DFT results

ZnGaAsS (#160), under biaxial strain of +0.8% in the (0001) plane by hybrid DFT (HSE06) => theoretical band gap 1.8 eV
Sn4FeAl2O (P-3m1) by DFT (PBEsol) => magnetic moment per atom 0.2 μB per atom
Ag2CaCl4 (#12) by DFT (PBEsol) => conduction-band effective mass 0.41 m_e
Mg2NCl (#166) by DFT (r2SCAN) => theoretical E_g^dir 3.137 eV
CrAg3Te4 (#44) by PET-OMat-S (machine-learned potential) => Hill shear modulus 4.29 GPa, modulus of elasticity (Hill average) 11.75 GPa, highest Γ-point phonon frequency of the simulation cell 259.6 cm-1, energy relative to the ordered P-43m structure 43.72 meV per atom, ν (Hill average) 0.370, longitudinal wave velocity of the polycrystalline aggregate 1.867 km/s
Sr2Mn4PbSi3 (#38), in the unit cell of Sr2Mn4Si3Ge by DFT (PBEsol) => magnetic moment per atom 0.7 μB per atom
In4Te2SeS (#160), under biaxial strain of +2.25% in the (0001) plane by r²SCAN+D3(BJ) => V/N 32 A^3/atom
Cu3PSe4 (#31) by DFT (r2SCAN) => cell parameter a 7.674 Å, b-axis length 6.667 Å, cell parameter along the c axis 6.376 Å, density 5.471 g cm⁻³, mean distance to the closest neighbouring atom 2.314 Å, min. P–1NN distance 2.258 Å [experimental value: a = 7.697, b = 6.661, c = 6.381 Å (diffraction, on the paper's own axes)]
Nb3TaVN5 (Cm), +2% biaxial strain in the (001) plane, other dimensions held by DFT (PBEsol) (remark: doubtful: the average over energy may be far from the value at the Fermi level itself, and can even change the other way) => density of electronic states g(E) within roughly 0.2 eV on either side of the Fermi level 0.141 states/eV per atom
inverse perovskite Sr3GeO (#62), +2.4% uniaxial deformation along [010] by PBEsol0 (remark: doubtful: the k-mesh, or the interpolation on it, may be too coarse) => theoretical band gap 1.4 eV
Mg2Cu2BiSb (P-4m2) by hybrid DFT (HSE06) => minimum optical phonon frequency ω_min at the Γ point (imaginary modes negative) 50.53 cm-1
CoAu2Pd (#123) by EAM (force field) => minimum optical phonon frequency ω_min at the Γ point (imaginary modes negative) 70.69 cm-1
Ge6SSe3Te2 (P3m1) by hybrid DFT (HSE06) => theoretical E_g^dir 0.902 eV, directionally averaged hole effective mass (harmonic mean) 0.419 m_e
BaCdBiF (P4/nmm) by PBE0 => theoretical band gap 1.5 eV
BaAg2SiS3Se (P1) by hybrid DFT (HSE06) => theoretical E_g^dir 2.088 eV, median ħω of optical transitions 6.688 eV
Cr3S4 (R-3) by SevenNet-0 (machine-learned potential) => V/N 18 A^3/atom [experimental value: Cr3S4 (C2/m): volume 15.71 Å³/atom (diffraction)]